Within DFT-LDA, Hf3SSe3Te2 (space group #8) (+0.8% biaxial strain parallel to (100)) is found to have a N(E) within ~0.2 eV of EF of 0.079 states/eV per atom.

Within r²SCAN, ScPtAg2 (space group #123) is found to have a N(E) within ~0.2 eV of EF of 0.606 states/eV per atom, an average vF of 4.885 10⁵ m/s, a Voigt–Reuss–Hill shear modulus of 26.14 GPa, a Young's modulus (Voigt–Reuss–Hill average) of 73.26 GPa, an elastic stiffness coefficient c11 of 164.7 GPa and an elastic stiffness coefficient c12 of 134.2 GPa.

In5AlN3As3 (space group #156) was studied in HSE (remark: doubtful: it includes the strain energy of another functional's geometry), where its ΔEf equals -0.06 eV atom⁻¹.

Within GGA-PBEsol, Al3N2Sb (space group #71) is found to have a lowest zone-center optical phonon frequency (negative if imaginary) of -109.7 cm-1.

Within evGW@r²SCAN, B6P3AsSb2 (space group #156) is found to have a calculated direct gap Eg,dir of 2.073 eV.

C5H5NO3S (space group P21/c) (at 6 GPa) was studied in r²SCAN+D3(BJ), where its volume per atom equals 8.0 Å³ per atom. Measurements on C5H5NO3S (P21/c) at ambient pressure find a volume of 10.26 Å³/atom (298 K, diffraction).

Within r²SCAN+D3(BJ), WV2S2Se4 (space group Cm) (on the lattice of WMo2S2Se4) is found to have a N(E) within ~0.2 eV of EF of 0.428 states/eV per atom.

Within GGA-PBEsol, Ta3NbFe4Co4Ga4 (space group #215) (+1.5% biaxial strain parallel to (111)) is found to have a net magnetic moment μ of 0.25 μB per atom.

Within HSE06+BSE, cesium sodium scandium chloride double perovskite is found to have a binding energy of the first direct exciton of 1.859 eV, an EX (lowest bright state) of 4.159 eV and an index of refraction n at a wavelength of 589 nm accounting for electron-hole attraction of 1.840.

Within PET-OMAD-S (machine-learned potential), Na4Ga4As3P (space group P1) is found to have a bulk modulus of 35 GPa.

Within DFT-LDA, In2BiSe (space group R-3m) (on the lattice of In2BiTe) is found to have an elastic stiffness coefficient c13 of 30.60 GPa, an elastic stiffness coefficient c33 of 53.23 GPa, an elastic stiffness coefficient c44 of 20.82 GPa, a ν_VRH of 0.328, an isotropic aggregate VP of 2.801 km s⁻¹ and a shear sound speed (polycrystalline) of 1.417 km s⁻¹.

Within HISS, MnFe4Al3 (space group P4/mmm) (+1% uniaxial strain along [001]) (remark: doubtful: it relaxed to a cell whose proportions differ from the given one's by over 8%) is found to have a net magnetic moment μ of 1.92 μB per atom.

Within r²SCAN, Cs2NaZnF6 (space group #225) (+0.5% biaxial strain parallel to (111)) is found to have a volume per atom of 16.6 Å³ per atom.

Within DFT-LDA, TiRuAl2 (space group #216) (+2.25% biaxial strain parallel to (111)) (remark: doubtful: the gap is so narrow that the bands may be inverted) is found to have a conduction-band effective mass of 0.35 m_0.

Cu2ZnGeS2Te2 (space group C2) (+2.4% biaxial strain in the (001) plane) was studied in GGA-PBEsol, where its calculated band-gap energy equals 0.00 eV.

Within r²SCAN, monoclinic yttrium(III) oxide (under 20 GPa) is found to have a largest O–ligand distance in the first coordination shell of 2.541 Å and a volume strain εV of -10.54 %.

Li8Hg (space group #139) was studied in r²SCAN, where its ΔEf equals -0.14 eV atom⁻¹.

V4CoNi3Si4 (space group #25) was studied in r²SCAN, where its volume per atom equals 13.4 Å³ per atom.

WNb6 (space group C2/m) was studied in WC, where its calculated band-gap energy equals 0.00 eV.

Within DFT-LDA, C5H10N2NiO8 (space group #2) is found to have a net magnetic moment μ of 0.08 μB per atom.

Hf3Ta2TiN6 (space group P3m1) was studied in r²SCAN, where its volume per atom equals 10.9 Å³ per atom.

Within PET-OMAD-S (machine-learned potential), ScHfAs (space group P4/nmm) (on the lattice of ScHfSb) is found to have a Voigt–Reuss–Hill shear modulus of 35.50 GPa, a Young's modulus (Voigt–Reuss–Hill average) of 88.32 GPa, an elastic stiffness coefficient c11 of 88.93 GPa, an elastic stiffness coefficient c12 of 49.93 GPa, an elastic stiffness coefficient c13 of 31.47 GPa and an elastic stiffness coefficient c33 of 113.9 GPa.

Within WC, MgGeN2 (space group R-3m) (-0.5% uniaxial strain along [1-100]) is found to have a strain energy of 0.297 meV/atom and a uniaxial stress σ (positive in tension) of -1.996 GPa.

PbNiC2O6 (space group R-3m) was studied in HSE, where its net magnetic moment μ equals 0.20 μB per atom.

TiRhAgSn (space group #216) was studied in r²SCAN, where its lattice constant a equals 6.447 Å, its D_calc equals 9.354 g cm⁻³ and its ⟨dNN⟩ equals 2.792 Å.

AuCd2SnBi (space group #156) was studied in HSE (remark: doubtful: it includes the strain energy of another functional's geometry), where its ΔEf equals 0.05 eV atom⁻¹.

α-oxygen (space group #12) (uniaxial strain ∥ [010]: +1%) was studied in HISS, where its calculated band-gap energy equals 5.56 eV.

Within MS0, InNbS3 (space group #11) is found to have a N(E) within ~0.2 eV of EF of 0.195 states/eV per atom.

LuF3 (space group Pm-3m) was studied in AM05, where its calculated band-gap energy equals 6.43 eV.

CePd2Zn3 (space group #191) (lattice parameters set to CeFe2Zn3 values) was studied in r²SCAN, where its N(E) within ~0.4 eV of EF equals 1.061 states/eV per atom, its DOS spin polarization near EF equals 47.25 % and its largest atomic spin magnetic moment equals 0.779 Bohr magnetons.

RuRh4Ni5 (space group #156) was studied in PET-OMat-S (machine-learned potential), where its ΔEf equals 0.09 eV atom⁻¹.

Rb2AuCuTe2 (space group #12) was studied in HSE, where its ΔEf equals -0.76 eV atom⁻¹.